How well do first-principles methods describe La3Mn2Sb3O14 (R-3m)?

Lattice constant a
- calculated, r2SCAN: 7.559 Å
- expt.: 7.539 Å (295 K, X-ray powder diffraction)

Lattice constant c
- calculated, r2SCAN: 17.77 Å
- expt.: 17.789 Å (295 K, X-ray powder diffraction)